DFT results

| Compound | Space group | System | experimental value | Functional | Remark | Result |
|---|---|---|---|---|---|---|
| ZrTi2SnS8 | C2/m, #12 | shear strain of +4.5% between the [010] and [001] directions | - | GFN1-xTB (tight binding) | - | density of states within about 0.4 eV of the Fermi energy 0.507 states/eV per atom; E(ε) − E(0) 1.847 meV atom⁻¹; σ_shear 0.641 GPa |
| BaTiAs2O8 | P-3, #147 | - | - | MACE-MPA-0 (machine-learned potential) | - | formation energy per atom -2.22 eV/atom |
| Mo | - | uniaxial [001] strain of -1.2% | unstrained Mo (Im-3m): band gap 0 eV (a metal, no gap) | hybrid DFT (HSE06) | - | calculated band gap 0.00 eV |
| TiSnTaS6 | P3m1, #156 | at the lattice parameters of TiSnTaSe6 | - | HSE06+D3(BJ) | - | calculated band gap 0.00 eV |
| TaW2Ga | Ama2, #40 | - | - | SCAN | doubtful: it includes the strain energy of another functional's geometry | formation energy per atom -0.06 eV/atom |
| Ta7Mo | R-3m, #166 | - | - | EAM (force field) | - | bulk modulus B0 200 GPa |
| Sc3CrN4 | P2/c, #13 | - | - | hybrid DFT (HSE06) | - | calculated band gap 1.65 eV |
| BaSrMnZn2As2O2 | I4mm, #107 | (001) in-plane biaxial strain of -0.5% | - | hybrid DFT (HSE06) | - | net magnetization 0.55 Bohr magnetons per atom |
| Y4FeNi3 | I4/mmm, #139 | - | - | DFT (PBEsol) | - | bulk modulus B0 96 GPa |
| In4PbGe3Te4 | Pm | +1.5% biaxial strain in the (001) plane | - | PET-OMat-S+D3(BJ) (machine-learned potential) | - | E(ε) − E(0) 3.244 meV atom⁻¹; avg. in-plane stress (+ = tension) 1.031 GPa |
| ZrIr7 | Fm-3m | - | - | DFT-LDA | - | ν_VRH 0.253; longitudinal sound velocity vl (polycrystalline) 5.550 km s⁻¹; polycrystalline transverse sound velocity 3.191 km s⁻¹; Debye temperature derived from elastic moduli 434.1 K |
| Hf3Sc3CoSb2 | P-62m | - | - | SG4 | - | softest optical mode frequency at q = 0 (negative if unstable) 84.97 cm⁻¹ |
| CBr4N2S3 | Pna21 | - | - | HSE06+D3(BJ) | - | calculated minimum vertical band gap 2.263 eV |
| In8P3Sb5 | Cm, #8 | Cm ordering, 29% unlike pairs | - | r2SCAN50 | - | calculated band gap 2.25 eV |
| InAl3As3P | Amm2 | +4.5% shear strain between [100] and [001] | - | DFT (r2SCAN) | - | strong-absorption onset (α = 10 μm⁻¹) 2.807 eV; 589 nm reflectivity 30.11 %; index of refraction n for 589 nm light 3.430; optical extinction coefficient at a wavelength of 589 nm 0.074; index of refraction n for 193 nm light 1.465; optical extinction coefficient at a wavelength of 193 nm 2.663 |
| C20H14F4O4 | P-1, #2 | under an applied pressure of 1 GPa | C20H14F4O4 (P-1) at ambient pressure: volume 10.13 Å³/atom (203 K, diffraction) | rVV10 | - | cell volume per atom 9.2 Å³/atom |